[DFT-PBE] half-Heusler IrMnSb (F-43m, No. 216): θD from the mean sound velocity = 248.4 K
[DFT-PBE] Cd2MgSe3 (P3m1, No. 156), +1.5% [1-100] uniaxial strain: mean atomic volume = 29 A^3/atom
[DFT-PBEsol] LaY3N4 (Cmmm), -1% biaxial strain in the (001) plane: strain energy = 3.355 meV per atom, mean in-plane stress (negative in compression) = -3.501 GPa
[GFN1-xTB (tight binding)] rock-salt GaP (Fm-3m), at 1.5 GPa: relative enthalpy ΔH vs. the P63/mmc polymorph = -50.68 meV per atom
[DFT-PBEsol] Cu2Cd3P10 (R3m, No. 160), -1% [1-100] uniaxial strain: length of lattice vector a = 7.337 Å, length of lattice vector c = 17.99 Å, crystallographic density Dx = 4.566 g cm⁻³, average distance from each atom to its closest neighbor = 2.269 Å, min. P–1NN distance = 2.183 Å, longest P bond length in the first coordination shell = 2.297 Å
[DFT (LDA)] rock-salt chromium nitride (Fm-3m, No. 225) (remark: not the ground state): mean atomic volume = 8 A^3/atom; vs lab value: volume = 8.92 Å³/atom (diffraction)
[DFT-PBE] YSi2NbO8 (I-4m2, No. 119), in the ScSi2NbO8 lattice: average distance from each atom to its closest neighbor = 1.700 Å, mean distance between the yttrium site and the 8 closest atoms = 2.250 Å
[PBE+U] Fe4PbMn3O12 (Immm, No. 71): total magnetic moment per atom = 0.2 μ_B/atom
[mBJ] Ga3AlIn2N6 (P31m, No. 157), +3% [1-100] uniaxial strain: hole effective mass (harmonic mean over directions) = 0.587 m_0
[DFT-PBE] half-Heusler TiPtGe (F-43m, No. 216), under biaxial strain of +1% in the (111) plane (remark: without LO-TO splitting): maximum zone-center phonon frequency (no LO-TO splitting) = 235 cm^-1
[PBEsol+D3] Sn3GeSi2N8 (Pm, No. 6), uniaxial strain ∥ [001]: +2%, transverse dimensions constant (remark: doubtful): hole effective mass (harmonic mean over directions) = 2.049 m_0
[DFT-PBE] Cu6In3Al2GaO12 (P-31m, No. 162), under biaxial strain of +2% in the (0001) plane: mean atomic volume = 13 A^3/atom